First-principles data

We ran rSCAN on tetragonal TaNbTe₈ in #89 (remark: doubtful: it includes the strain energy of another functional's geometry) and found that its formation energy is -0.3 eV per atom.
We ran PBE+D3 on RbK5Cl6 in C2/m (+2.25% biaxial strain in the (100) plane) and found that its electron effective mass is 0.46 electron masses.
We ran PBE+D3(BJ) on trigonal Pt₂Se₃Te in #164 (biaxial ε_∥ = -2%, (0001) plane) (remark: doubtful: it relaxed to a cell whose proportions differ from the given one's by over 8%) and found that its volume is 21 Å³ per atom.
When orthorhombic Eu₂Si₅N₈ in #31 is calculated with PBE+U, the largest spin moment on one atom is 6.740 μB. Measurements on it find an ordered moment of 7 μB (for Eu, 4.5 K, saturation magnetisation at 5 T).
When half-Heusler CoMnSb in #216 is calculated with r2SCAN, the magnetic moment is 1.0 μB per atom. As measured, it has a saturation moment per atom of 1.33 μB (C1b).
When trigonal HfZr₂N₃ in #164 is calculated with PET-OMAD-S (machine-learned potential), the bulk modulus is 250 GPa.
We ran LDA on rhombohedral ScAl₃O₆ in #146 and found that its calculated band gap is 5.1 eV.
We ran r2SCAN on Sn3Ge3N8 in C2 (-0.5% uniaxial strain along [100]) and found that its volume is 13 Å³ per atom.
We ran PBE on orthorhombic NdMn₆Pb₆ in #71 and found that its formation energy is 0.2 eV per atom.
When NaAgCl2 in P3m1 is calculated with PET-OMAD-S (machine-learned potential), the elastic constant C44 is 14.99 GPa, the Poisson's ratio (Hill average) is 0.342, the longitudinal speed of sound in a polycrystal is 3.560 km/s, the transverse speed of sound in a polycrystal is 1.746 km/s and the elastic Debye temperature is 211.3 K.
When tetragonal SrAl₂TaO₆ in #123 (at 2 GPa) is calculated with PBEsol, the density of states within about 0.2 eV of the Fermi level is 0.186 states/eV per atom.
When tetragonal ZrTiN₂ in #123 ([001] axis strained uniaxially by +1%) is calculated with PBEsol (remark: without LO-TO splitting), the highest zone-center phonon is 578 cm⁻¹.
When tetragonal HgBr in #139 is calculated with r2SCAN+D3(BJ), the electron effective mass is 0.35 electron masses.
We ran r2SCAN on rhombohedral MgZnHf₂O₆ in #146 (biaxial ε_∥ = -0.5%, (112̄0) plane) and found that its lattice constant a is 5.243 Å, its lattice constant c is 14.16 Å, its density is 7.983 g/cm³, its mean distance to the nearest neighbour is 2.016 Å, its shortest distance from O to its first shell of neighbours is 2.006 Å and its longest distance from O to its first shell of neighbours is 2.372 Å.
When a sheet of PdSeO3 is calculated with HSE06, the ionization energy is 6.5 eV.
When tetragonal Cd₂STe in #115 (+1.5% (110) biaxial strain, out-of-plane dimension fixed) is calculated with PBE, the mean distance to the nearest neighbour is 2.697 Å, the shortest distance from S to its first shell of neighbours is 2.645 Å and the longest distance from S to its first shell of neighbours is 2.645 Å.
When SnGeSiO6 in P2 is calculated with MACE-MPA-0 (machine-learned potential), the volume is 18 Å³ per atom.
When trigonal PtSi₅C₅Sn in #156 is calculated with PET-OMat-S (machine-learned potential), the volume is 13 Å³ per atom.
When rhombohedral Ta₄NbC₅ in #166 is calculated with PET-MAD-S 1.6 (machine-learned potential) (remark: without LO-TO splitting), the highest zone-center phonon is 610 cm⁻¹.
When orthorhombic Fe₂CoNi in #51 is calculated with PBEsol (remark: doubtful), the lattice constant a is 4.958 Å, the lattice constant b is 3.487 Å and the lattice constant c is 9.931 Å.
We ran PBEsol on monoclinic MoNi₃Ge₂Si₂ in #6 (cell parameters taken from CoNi₃Ge₂Si₂) and found that its mean distance to the nearest neighbour is 2.300 Å and its mean distance from the Mo site to its 10 nearest neighbours is 2.551 Å.
When HInO2 in Pmn21 (-1.2% biaxial strain in the (001) plane) is calculated with PET-OMat-S (machine-learned potential), the energy relative to the unstrained cell is 2.040 meV/atom and the mean in-plane stress, positive in tension is -2.658 GPa.
We ran r2SCAN on monoclinic ZrTa₃C₄ in #12 and found that its lattice constant a is 10.10 Å, its lattice constant b is 4.526 Å, its lattice constant c is 9.053 Å, its density is 12.25 g/cm³, its mean distance to the nearest neighbour is 2.237 Å and its β of the conventional cell is 116.6 °.
When Pt6InAl in P4/mmm (at 1.5 GPa) is calculated with PBEsol, the calculated band gap is 0.0 eV.
We ran vdW-DF-cx on theta-CuGa2 in P4/mmm (-2.25% biaxial strain in the (001) plane, other dimensions held) and found that its lowest optical phonon at the zone centre (negative if imaginary) is 71.11 cm⁻¹.
We ran PBE on trigonal ZnSiN₂ in #156 (biaxial ε_∥ = +2.25%, (0001) plane) (remark: without LO-TO splitting) and found that its highest zone-center phonon is 961 cm⁻¹.
When cubic perovskite PbSnO₃ is calculated with r2SCAN, the electron effective mass is 0.27 electron masses.
When tetragonal YAgTe₂ in #113 ([110] axis strained uniaxially by +1%) is calculated with PBE0@PBE, the calculated band gap is 2.3 eV.
We ran GW (G0W0@PBE) on tetragonal MgHfO₃ in #99 (cell parameters taken from MgTiO₃) and found that its calculated smallest direct gap is 3.888 eV.
When wurtzite BeTe (biaxial ε_∥ = -0.75%, (0001) plane) is calculated with PBEsol, the calculated smallest direct gap is 2.779 eV. Measurements on unstrained BeTe (F-43m) find a smallest direct gap of 4.2 eV.
When trigonal Al₂InN₃ in #164 is calculated with PBE, the electron effective mass is 0.36 electron masses.
We ran PBE+D3(BJ) on monoclinic HfZrSe₂Te₂ in #6 and found that its shortest distance from Hf to its first shell of neighbours is 2.648 Å and its longest distance from Hf to its first shell of neighbours is 2.887 Å.